Calculated properties

PET-OMat-S (machine-learned potential) gives Hf2ZrSTeSe4 (space group Cm) (remark: doubtful: it includes the strain energy of another functional's geometry) a ΔE_mix vs. Cm Hf₂ZrSSe₅ and Cm Hf₂ZrSTe₅ of -2.064 meV atom⁻¹. DFT-PBEsol predicts that the (11-20) face of GaInS₃ (space group R3c) (film 12.7 angstroms in thickness) (remark: doubtful: the cells may differ in a second way, such as a distortion that only some of them made, so their differences needn't come from the stated change) has an EA of 5.18 eV. DFT-PBE gives Mn₂Se₄Zn (space group I4₁/amd) a lattice parameter a of 7.569 Å and a c of 10.65 Å. DFT-r2SCAN gives the (101) face of γ-AlTi (film 9.2 angstroms in thickness) a surface energy of 1.87 J/m^2. DFT-PBEsol gives F₆ScY (space group Fm-3m) a static dielectric constant κ of 6.9. DFT-r2SCAN gives the (010) face of CaGaPt (space group Pnma) (film 4.4 angstroms in thickness) a mean nearest-neighbour distance of 2.572 Å, a slab thickness between the outermost nuclei of 2.573 Å and a minimum distance between any two atoms of 2.412 Å. WC gives O₈Ti₃V (space group Cm) a total magnetic moment per atom of 0.08 μB/atom. PET-OMat-S (machine-learned potential) gives K4IBr2Cl (space group I4/mmm) a cell volume per atom of 34.2 A^3/atom. DFT-r2SCAN gives HgTe₆Zn₅ (space group Cm) a cell volume per atom of 29.6 A^3/atom. DFT-PBE predicts that an indium-for-silicon substitution (In_Si) (site 2 of 2) in ordered Ge₀.₅Si₂.₅N₄ (space group I-4) (substituted fraction x = 1/10) has a lattice parameter a of 6.618 Å, a c of 6.773 Å, a doped-site bond distance d_avg, averaged over the 4 nearest neighbours of 2.104 Å and a per-atom volume change ΔV/V_0 of 4.457 %. PET-OMAD-S (machine-learned potential) predicts that Ga2AlAs2Sb (space group Pmn21) has a K_0 of 59 GPa. DFT-PBEsol predicts that ZnAl3C3 (space group R3m) has a lattice parameter a of 3.379 Å, a c of 24.75 Å, a density of 3.711 g/cm^3, a mean nearest-neighbour distance of 1.990 Å and a minimum distance between any two atoms of 1.969 Å. DFT (LDA) predicts that a nanosheet of CrSiTe₃ has a VBM depth below vacuum of 5.25 eV. optB88-vdW gives the (11-20) face of HgSSeZn (space group P3m1) (film 4.1 angstroms in thickness) a VBM depth below vacuum of 6.17 eV. DFT (LDA) predicts that the (0001) surface of C40 NbSi2 (space group P6222) (6.6 Å film) (remark: doubtful: it includes the strain energy of another functional's geometry) has a surface energy of 2.59 J/m^2. DFT-PBE predicts that the (100) surface of HfCoNiSi2 (space group I-4m2) (5.6 Å film) has a total magnetic moment per atom of 0.06 μB/atom. MACE-MPA-0 (machine-learned potential) gives the (0001) face of ReW₄ (space group R-3m) (film 9.1 angstroms in thickness) a surface energy of 3.67 J/m^2. DFT-PBEsol predicts that a barium-for-potassium substitution (Ba_K) (10-fold site) in H₅K₃Zn (space group I4/mcm) (substituted fraction x = 1/12) has a lattice parameter a of 7.273 Å, a c of 11.20 Å, a doped-site bond distance d_avg, averaged over the 10 nearest neighbours of 2.890 Å and a per-atom volume change ΔV/V_0 of -0.177 %. DFT-PBE predicts that an arsenic-for-silicon substitution (As_Si) in PtSiTi (space group Pnma) (As doping level: 25%) (remark: doubtful) has a net magnetic moment of the simulation cell (spin only) of 0.141 μ_B and a largest on-site spin moment of 0.043 μ_B. DFT-r2SCAN predicts that a neutral missing arsenic atom (v_As) (next to 3 Ga and 1 In) in As₃Ga₂In₄P₃ (space group Cm) (36 atoms per supercell, pure elements as reference) (remark: doubtful) has a ΔE_f of 3.06 eV. DFT-PBE predicts that the (001) face of low cristobalite (O₂Si) (film 7.1 angstroms in thickness) has an EA of 4.62 eV. When O2Si (amorphous) is measured, the electron affinity is 0.9 eV (298 K). DFT-PBEsol predicts that zinc-blende AsIn has a cell volume per atom of 28.2 A^3/atom. Measurements on it find a volume of 27.79 Å³/atom (diffraction). DFT-PBE predicts that Mo₂O₉W (space group Cmmm) has a density of 4.720 g/cm^3, a mean nearest-neighbour distance of 1.911 Å, a lattice parameter a of 7.429 Å, a cell parameter along the b axis of 12.89 Å, a c of 3.820 Å and an average distance between W and its 6 nearest neighbours of 1.914 Å. DFT-PBEsol gives In₂P₆Sc₃Y (space group C2/m) an average distance between P and its 6 nearest neighbours of 2.705 Å.